CrVO4-type AlO₄P
functional: DD-RSH-CAM
theoretical bandgap energy: 9.70 eV
experiment: AlO4P (phase not stated): optical gap 8.1 eV

wurtzite-derived N₂TiZn
functional: rSCAN
remark: doubtful: it includes the strain energy of another functional's geometry
ΔHf: -1.10 eV atom⁻¹

CH₄N₂O (No. 62), P = 4 GPa
functional: HSE06+D3
remark: doubtful: two programs disagree under rVV10
theoretical direct gap Eg,dir: 6.773 eV

GeInSc₂Sr (No. 107)
functional: r²SCAN
cell volume per atom: 26.8 Å^3/atom

Pb₅SrTe₆ (No. 12), biaxial ε∥ = -3%, (001) plane
functional: HSE06
cell volume per atom: 34.1 Å^3/atom

C₈H₆Te₂ (No. 14)
functional: HSE06+D3(BJ)
cell volume per atom: 13.0 Å^3/atom

NbOI2 (C2/m), on the lattice of NbOBr2
functional: SCAN+rVV10
theoretical bandgap energy: 0.79 eV
experiment: NbOI2 (C2): optical gap 1.74 eV (nanostructure, 100 nm, optical absorption)

CMoN₂Ti₄ (No. 187)
functional: MACE-MPA-0 (machine-learned potential)
ΔHf: -1.00 eV atom⁻¹

Ge₂Sc₂Se₇ (No. 12)
functional: vdW-DF
DOS within ~0.4 eV of EF: 0.543 states/eV per atom

CaS₂Sn (No. 129), relaxed from the Pmn2_1 phase
functional: rMS-RPBEl
ΔHf: -1.19 eV atom⁻¹

CaO₃Sn (No. 148)
functional: r²SCAN
median photon energy hν for optical transitions: 9.596 eV

ordered IrOBr₀.₅Cl₁.₅ (No. 5)
functional: rev-vdW-DF2
cell volume per atom: 19.2 Å^3/atom

CrV (No. 74)
functional: PBEsol
ΔHf: -0.08 eV atom⁻¹

Cd₃MgSe₆Zn₂ (No. 156)
functional: r²SCAN
cell volume per atom: 26.3 Å^3/atom

Ag₂Mg₃P₂Te (No. 123)
functional: SCAN
remark: doubtful: it includes the strain energy of another functional's geometry
ΔHf: -0.35 eV atom⁻¹

Hf2NbSe2Te4 (P3m1), +4.5% biaxial strain in the (0001) plane, other dimensions held
functional: revTPSS
DOS within ~0.2 eV of EF: 0.427 states/eV per atom